First-principles data

| compound | space group | system | experiment | functional | remark | cell volume per atom [Å³ per atom] |
|---|---|---|---|---|---|---|
| SnPbZn2SeTe3 | Pm | - | - | r²SCAN+rVV10 | - | 30.5 |
| dolomite-type MgSrC2O6 | - | - | - | PBEsol | - | 11.4 |
| Cd4MgS2Se3 | R3m | -1.5% axial strain in the [0001] direction | - | HSE06 | - | 26.8 |
| VTi3Zr2O2 | Imm2 | -3.6% axial strain in the [010] direction | - | r²SCAN+D3(BJ)+SOC | - | 13.9 |
| Li3BrICl | Cc | biaxial ε_∥ = -0.75%, (100) plane | - | PET-OMAD-S (machine-learned potential) | - | 24.8 |
| ScYCO | P6_3mc | - | - | r2SCAN | - | 15.4 |
| IrPd2Al4 | Cmmm | - | - | r²SCAN+SOC | - | 15.2 |
| SnCuPd2 | I4/mmm | - | - | TM | - | 15.1 |
| Sn5Ge3Si2 | Cm | - | - | PET-MAD-S 1.6 (machine-learned potential) | - | 28.3 |
| Pt2LuLa | Amm2 | - | - | PET-MAD-S 1.6 (machine-learned potential) | - | 22.8 |
| orthorhombic tridymite (SiO2) | C2221 | - | volume 15.08 Å³/atom (diffraction) | vdW-DF3-opt2 | - | 14.5 |
| ZnAgCuSiSTe3 | P1 | biaxial ε_∥ = -0.8%, (001) plane | - | r2SCAN | - | 25.6 |
| MoBa3O6 | C2/m | biaxial ε_∥ = +2%, (010) plane | - | r²SCAN+D3(BJ) | - | 17.0 |
| MgGePAs | R3m | - | - | r2SCAN | - | 23.9 |
| LiScBaSSe2 | Cmcm | biaxial ε_∥ = -1%, (100) plane | - | r2SCAN | - | 23.2 |
| PdNb3 | P4/mmm | - | - | BEEF-vdW | - | 17.5 |
| Cd2MgSSe2 | Immm | - | - | HSE06 | - | 21.3 |
| AlInBP3 | Cm | - | - | PBEsol | - | 18.4 |
| ZnInScSe3 | Cmcm | - | - | r2SCAN | - | 24.8 |
| Al2PtRu | P4/mmm | - | - | PBEsol | doubtful: it relaxed to a cell whose proportions differ from the given one's by over 8% | 13.5 |
| V2Nb | Fd-3m | - | - | PBEsol | - | 14.7 |
| Pd3Nb2 | Immm | - | - | SevenNet-0 (machine-learned potential) | - | 16.2 |
| Sn2Cu2Ni | P-6m2 | - | - | r2SCAN | - | 16.2 |
| Al2Ga2AsSb3 | P3m1 | biaxial ε_∥ = -2%, (11-20) plane | - | PET-MAD-S 1.6 (machine-learned potential) | - | 27.0 |
| Na4HCl2Br | P2/m | - | - | PET-OMAD-S+D3(BJ) (machine-learned potential) | - | 20.7 |
| CuLi4NI2 | Immm | - | - | HSE06 | - | 19.9 |
| CuAl2O4 | Fd-3m | - | volume 9.40 Å³/atom (diffraction) | SOGGA | - | 9.4 |
| ScCu2YO4 | P-3m1 | - | - | rev-vdW-DF2 | - | 14.1 |
| ZrS2Br2 | C2/m | - | - | LDA | - | 24.4 |
| laitakarite (Bi4Se3) | - | -1.5% axial strain in the [1-100] direction | unstrained Bi4Se3 (R-3m): volume 30.08 Å³/atom (diffraction) | MACE-MPA-0+D3(BJ) (machine-learned potential) | - | 30.0 |
| Ga4Te3Se3 | P1 | - | - | PBEsol | - | 27.7 |
| Mo2InRbO8 | P-3m1 | - | volume 18.62 Å³/atom (diffraction) | SevenNet-0 (machine-learned potential) | - | 20.2 |